At the PET-MAD-S 1.6 (machine-learned potential) level, Ag2K2GeS4 (space group Fddd) shows an E_f of -0.83 eV per atom.
According to N12, CuNaP6O16 (space group C2/m) has an E_f of -1.99 eV per atom.
At the r2SCAN+SOC level, Cu2Au2In5Sn3 (space group Fmm2) (remark: doubtful: it includes the strain energy of another functional's geometry) shows an E_f of -0.13 eV per atom.
According to SG4, Nb4Si4Bi3Sb (space group I4mm) (remark: doubtful: it includes the strain energy of another functional's geometry) has an E_f of -0.39 eV per atom.
According to PET-OMat-S (machine-learned potential), Ru2MoTi3 (space group P4/mmm) has an E_f of -0.52 eV per atom.
According to HSE06 hybrid DFT, Al2Ni9Mo (space group P4/mmm) has an E_f of -0.25 eV per atom.
At the rev-vdW-DF2 level, CdPb2S3 (space group Imm2) (remark: doubtful: it includes the strain energy of another functional's geometry) shows an E_f of -0.63 eV per atom.
According to AM05, Al6RhCo2Ru3 (space group Cmmm) has an E_f of -0.69 eV per atom.
According to MACE-MPA-0 (machine-learned potential), V5MoMn4 (space group P4/mmm) has an E_f of -0.25 eV per atom.
At the DFT (PBEsol) level, MgCa3B16 (space group Pm) shows an E_f of -0.29 eV per atom.
At the DFT (PBEsol) level, Nb2MnPd (space group P4/mmm) shows an E_f of -0.18 eV per atom.
According to BEEF-vdW, Ba4SbS2 (space group Cmcm) (remark: doubtful: it includes the strain energy of another functional's geometry) has an E_f of -1.61 eV per atom.
At the SOGGA level, Ru2YCP (space group Cmcm) (remark: doubtful: it includes the strain energy of another functional's geometry) shows an E_f of -0.73 eV per atom.
At the DFT (PBEsol) level, Al5NP3As (space group Imm2) shows an E_f of -0.57 eV per atom.
At the rVV10 level, ordered ScPt2Si0.5Ge0.5 (space group Amm2) (remark: doubtful: it includes the strain energy of another functional's geometry) shows an E_f of -0.97 eV per atom.
At the OFR2 level, Mn2Hf (space group P63/mmc) (remark: doubtful: it includes the strain energy of another functional's geometry) shows an E_f of -0.27 eV per atom. When it is measured, the formation enthalpy is -0.2104 eV/atom (powder, high-temperature direct synthesis calorimetry).